Crystal & Space group & Case & Method & Remark & Result & experiment \\
\hline
Ba4SnSi2Ge9 & Cm & - & PBEsol & - & enthalpy of formation -0.4 eV/atom & - \\
cubic barium silicide & - & Ga replacing Si, dopant: Ga, 12.5% & r2SCAN & - & unit cell dimension a 6.766 Å; volumetric strain based on volume per atom 1.351 % & - \\
Pd₆NiCu & C2/m, no. 12 & neutral Pd on the Cu site, 32-site supercell & HSE06 & - & electronic density of states near the Fermi level (within about 0.4 eV) 0.501 states/eV per atom; spin polarization around the Fermi energy -51.98 %; total magnetic moment per cell 12.79 μ_B; largest on-site spin moment 1.571 μ_B & - \\
NiAs-type magnesium telluride & - & vanadium replacing Mg, substitution level 1/36 & N12 & doubtful: it includes the strain energy of another functional's geometry & substitution energy E_sub 1.5 eV & - \\
Ga2Al3PAs4 & Imm2 & - & PBEsol & - & effective mass of electrons 0.13 m_e & - \\
SnPtS2Te2 & P3m1 & Cl substituting for S (site 1 of 2), 1 in 8 & vdW-DF & doubtful: it includes the strain energy of another functional's geometry & substitution energy E_sub -0.8 eV & - \\
AgC₄NH₃I & P1̄, no. 2 & Al replacing C (site 3 of 4), substitution level 1/16 & LDA & - & total magnetic moment per cell 1 μ_B; largest on-site spin moment 0.204 μ_B & - \\
Pd₉AgSn₂ & P4/mmm, no. 123 & neutral C in an interstitial position, 24-site supercell & PBEsol & - & electronic density of states near the Fermi level (within about 0.4 eV) 0.550 states/eV per atom & - \\
Cd₂HgS₂Se & Imm2, no. 44 & As replacing Se, substitution level 1/5 & r²SCAN-L & doubtful: it includes the strain energy of another functional's geometry & substitution energy E_sub 1.8 eV & - \\
(112̄0) In₂Ga₂PSb₃ surface & P3m1, no. 156 & t_film = 4.3 Å & r2SCAN & - & calculated band gap 1.7 eV & - \\
UOs₂Si₂ & C2/m, no. 12 & neutral Os vacancy, 30-atom cell, μi = μi(pure element) & LDA & doubtful: it includes the strain energy of another functional's geometry & energy of formation 1.8 eV & - \\
InSb₅Se₄Te₅ & - & 2D sheet & r2SCAN & doubtful & EA 4.4 eV & - \\
Ba₂SrZn₂Ga₂ & R3̄m, no. 166 & neutral Ba on the Sr site, 28-atom cell, μi = μi(pure element) & r2SCAN & - & energy of formation 0.2 eV & - \\
(0 0 1) Nb₄Au surface & C2/m, no. 12 & t_film = 5.4 Å & r2SCAN & - & WF 3.8 eV & - \\
RbMgH₂F & P4/mmm, no. 123 & neutral Mg vacancy, 40-atom cell, μi = μi(pure element) & MACE-MPA-0 (machine-learned potential) & - & energy of formation 0.4 eV & - \\
cadmium carbodiimide & R3̄m, no. 166 & vanadium replacing Cd, dopant: V, 12.5% & HSE12s & - & calculated largest gap near EF 2.794 eV; calculated energy of the lowest unoccupied state relative to the highest occupied state 2.794 eV; total magnetic moment per cell 3 μ_B; largest on-site spin moment 2.682 μ_B & - \\
Y₆GaSn₂ & P6̄2m, no. 189 & - & SevenNet-l3i5 (machine-learned potential) & - & second-order elastic constant C44 23.26 GPa; isotropic Poisson ratio (VRH) 0.359; longitudinal sound velocity vl (polycrystalline) 3.917 km/s; S-wave velocity of the polycrystalline material 1.834 km/s; elastic Debye temperature θD 201.5 K & - \\
Mg₃Cd₂Zn₃O₈ & Cm, no. 8 & N replacing O (site 4 of 8), substitution level 1/16 & HSE06 & - & calculated largest gap near EF 1.965 eV; calculated energy of the lowest unoccupied state relative to the highest occupied state 1.965 eV; total magnetic moment per cell 1 μ_B; largest on-site spin moment 0.648 μ_B & - \\
Sr2Cu2ZnO2Se2 & I4/mmm & (100) surface, 6.0 Å film & r²SCAN+D3(BJ)-ATM & - & ionization potential (IP) 3.5 eV & - \\
ZrPt4Pd & Cmcm & (010) surface, 11.9 Å film & LDA & - & electronic density of states near the Fermi level (within about 0.2 eV) 0.751 states/eV per atom & - \\
IrAl2 & Cmcm & (001) surface, 12.4 Å film & r2SCAN & - & WF 4.2 eV & - \\
NbPo₂H & R3m, no. 160 & - & PET-MAD-S 1.6+D3(BJ) (machine-learned potential) & - & enthalpy of formation -0.2 eV/atom & - \\
Co4GaSe8 & F-43m & - & PBEsol+DMFT & - & largest persistent d-electron local moment in the paramagnet 0.110 μ_B; max. instantaneous d moment 1.336 μ_B; quasiparticle mass enhancement 1/Z 1.172 & - \\
Pt2BiSbAs2 & P21 & - & r2SCAN & - & mean separation ⟨d⟩ between antimony and its 4 closest neighbors 2.669 Å; mean separation ⟨d⟩ between bismuth and its 4 closest neighbors 2.734 Å & - \\
ScTiIr & - & (001) slab, film thickness ~8 Å, plane indexed on the ordered lattice, Zr replacing the outermost Sc atoms & r2SCAN & - & electronic density of states near the Fermi level (within about 0.2 eV) 0.961 states/eV per atom & - \\
Zn3As2O8 & P-1 & - & PBEsol & - & longitudinal sound velocity vl (polycrystalline) 4.841 km/s; S-wave velocity of the polycrystalline material 2.514 km/s; elastic Debye temperature θD 364.1 K & - \\
CdZn₄O₅ & I4̄, no. 82 & - & WC & - & effective mass of electrons 0.09 m_e & - \\
4H-stannic sulfide & P6₃mc, no. 186 & Si replacing Sn, substitution level 1/8 & HSE06 & - & calculated largest gap near EF 1.940 eV; calculated energy of the lowest unoccupied state relative to the highest occupied state 1.940 eV & undoped SnS2 (4-layer polytype, P63mc): band gap 2.22 eV (optical absorption) \\
Y2CuZnAs2O2 & P-4m2 & neutral Cu-on-Y antisite, 32-atom cell & r2SCAN & - & average outward breathing displacement of the defect's nearest neighbours 0.022 Å; maximum change in position of a host atom 0.045 Å & - \\
PtV₂Te₆ & - & Cl replacing Te (next to 1 Pt and 2 V) in a sheet, substitution level 1/18 & PBEsol & - & substitution energy E_sub -0.8 eV & - \\
Ba₄SrAu & P2₁/m, no. 11 & Pd replacing Au, substitution level 1/4 & HSE06 & doubtful: the k-mesh, or the interpolation on it, may be too coarse & substitution energy E_sub 0.0 eV & - \\
(1 1 0) distrontium diphosphate surface & C2/m, no. 12 & t_film = 11.4 Å & vdW-DF-C09 & - & EA 0.6 eV & - \\